Computed values

With r²SCAN, we obtain for Mn3BeTe4 (space group P-4m2) (lattice parameters set to BeZn3Te4 values) a total magnetic moment per atom of 1.87 μ_B/atom. Experiment gives TiPt (Pm-3m) a volume of 16.26 Å³/atom (diffraction). Calculations on TiPt (space group P4/mmm) with PET-OMAD-S (machine-learned potential) yield a V/N of 15.0 Å³ per atom. Calculations on Dy2O2Se (space group P-3m1) with HSE06 yield a calculated band gap of 0.00 eV. Calculations on NbBaO3 (space group P63/mmc) with PBEsol yield an electronic density of states near the Fermi level (within about 0.4 eV) of 0.224 states/eV per atom. Calculations on Ta3Ti2Si4 (space group P21/c) (lattice parameters set to Hf2Ta3Si4 values) with GAM yield an electronic density of states near the Fermi level (within about 0.4 eV) of 0.457 states/eV per atom. Calculations on RbBrCl2 (space group R-3m) with HSE06 yield a V/N of 32.2 Å³ per atom. Calculations on Cs3Na3Sb2 (space group P3m1) with SCAN yield a calculated band gap of 0.41 eV. With HSE06+D3, we obtain for C14H24Si2 (space group C2/m) a calculated band gap of 5.74 eV. With r²SCAN, we obtain for MgGeIn2Ga2O8 (space group Cm) a ρ of 5.939 g/cm³, an avg. NN distance r_NN of 1.950 Å, an a-axis lattice constant of 9.911 Å, a unit-cell edge length b of 6.447 Å, a cell parameter along the c axis of 6.163 Å and a β angle of the conventional unit cell of 122.5 deg. With r²SCAN, we obtain for Pb3NiN2O (space group P4/mmm) a ρ of 9.787 g/cm³, an avg. NN distance r_NN of 2.232 Å, an a-axis lattice constant of 3.719 Å and a mean first-shell distance ⟨R⟩ for the Pb site of 2.629 Å. Calculations on CoNa2S2 (space group Ibam) with HSE06 (remark: doubtful: it relaxed to a cell whose proportions differ from the given one's by over 8%) yield a largest atomic spin magnetic moment of 2.566 μ_B. Calculations on Ga2Al2N2PAs (space group Amm2) (Amm2 configuration, 50% heteroatomic pairs) with r²SCAN yield an electronic density of states near the Fermi level (within about 0.4 eV) of 0.078 states/eV per atom and an energy relative to the ordered Cm structure of 0.758 meV atom⁻¹. Calculations on Pb6SnSSe6 (space group R3m) with PBEsol yield a min. optical phonon freq. at Γ (imag. as negative) of 25.75 1/cm. With HSE06, we obtain for GaPd5Zr (space group P4/mmm) (remark: without LO-TO splitting) a highest phonon wavenumber at q = 0 (without LO–TO splitting) of 245 1/cm. With OFR2, we obtain for CuNi6Os (space group P4/mmm) an electronic density of states near the Fermi level (within about 0.2 eV) of 1.252 states/eV per atom. When Lu2Si2O7 (C2/m) is measured, the refractive index is 1.74 (Ce-doped). With HSE06+BSE, we obtain for β-Lu2Si2O7 (remark: doubtful) an exciton binding energy (lowest direct state) of 0.953 eV, a lowest dipole-allowed exciton energy of 5.541 eV and a n(589 nm) with excitonic effects of 1.780.